{"compound": "La6MoO12", "space_group": "R-3, rhombohedral", "method": "HSE06", "theoretical lowest direct bandgap [eV]": 3.74, "bandgap calculated with spin–orbit coupling (SOC) [eV]": 3.69}
{"compound": "Pd(HF2)F4", "space_group": "C2/m", "method": "HSE06", "theoretical lowest direct bandgap [eV]": 1.86}
{"compound": "pyrochlore cadmium pyrotantalate", "method": "HSE06", "theoretical lowest direct bandgap [eV]": 4.09}
{"compound": "Cu2CdGeTe3Se", "space_group": "Cm, monoclinic", "method": "HSE06", "theoretical lowest direct bandgap [eV]": 0.71}
{"compound": "α-strontium metasilicate", "method": "HSE06", "theoretical lowest direct bandgap [eV]": 6.53}
{"compound": "CdGa4Sb4S", "space_group": "R3m, rhombohedral", "method": "HSE06", "theoretical lowest direct bandgap [eV]": 0.69, "calculated density [g/cc]": 5.33, "formation energy with respect to competing phases [meV/atom]": 8}
{"compound": "LiCuGa2S4", "space_group": "I-4, tetragonal", "method": "r2SCAN", "theoretical lowest direct bandgap [eV]": 2.06}
{"compound": "CoScTe", "space_group": "F-43m, cubic", "method": "HSE06", "theoretical lowest direct bandgap [eV]": 1.71}
{"compound": "ZnSiAsP", "space_group": "Cc, monoclinic", "method": "HSE06", "theoretical lowest direct bandgap [eV]": 1.81, "bandgap calculated with spin–orbit coupling (SOC) [eV]": 1.78}
{"compound": "BaZr(BO3)2 (barium zirconium borate)", "space_group": "R-3c, rhombohedral", "method": "HSE06", "theoretical lowest direct bandgap [eV]": 6.04}
{"compound": "perovskite CaCrO3", "method": "HSE06", "theoretical lowest direct bandgap [eV]": 2.34}
{"compound": "alpha-BiB3O6", "space_group": "C2", "measured": "density 4.9 g/cm³", "method": "HSE06", "theoretical lowest direct bandgap [eV]": 5.80, "calculated density [g/cc]": 4.72, "formation energy with respect to competing phases [meV/atom]": -3}
{"compound": "Hf3SnO8", "space_group": "P-1", "method": "HSE06", "theoretical lowest direct bandgap [eV]": 5.05}
{"compound": "LiTiVO4", "space_group": "Imma, orthorhombic", "method": "r2SCAN+U", "theoretical lowest direct bandgap [eV]": 1.14}
{"compound": "ZrGe2O6", "space_group": "P-31m", "method": "HSE06", "theoretical lowest direct bandgap [eV]": 5.54, "bandgap calculated with spin–orbit coupling (SOC) [eV]": 5.36, "calculated density [g/cc]": 5.90, "formation energy with respect to competing phases [meV/atom]": 30}
{"compound": "m-zirconium(IV) oxide", "measured": "smallest direct gap 5.3 eV (monoclinic, electron energy loss spectroscopy), band gap 5.5 eV, density 5.73 g/cm³ (monoclinic, free from Hf)", "method": "PBE0", "theoretical lowest direct bandgap [eV]": 6.09, "bandgap calculated with spin–orbit coupling (SOC) [eV]": 6.04, "calculated density [g/cc]": 5.83, "formation energy with respect to competing phases [meV/atom]": -355}